Calculated properties

compound; symmetry; case; method; volume per atom [Å³ per atom]; experimental value
PdB3P3; Amm2, no. 38; -; GFN1-xTB (tight binding); 16.4; -
TiAlAs; Fdd2, no. 43; +2.4% biaxial strain in the (001) plane; PBE; 16.7; -
omega-Ti; -; +2% biaxial strain in the (10-10) plane; GFN1-xTB (tight binding); 18.6; unstrained Ti (P63/mmc): volume 17.64 Å³/atom (diffraction)
Co2Pt3Ni; C2/m; -; PBEsol; 13.0; -
HfMoN2; C2/m; -; vdW-DF-cx; 10.7; -
In4NP2As; R3m, no. 160; -; PET-MAD-S 1.6 (machine-learned potential); 23.6; -
SrAl2TiO6; R32, no. 155; at 6 GPa; rigid-ion Morse (force field); 10.2; -
CsCeO2; P4/mmm, no. 123; -; LDA; 21.2; -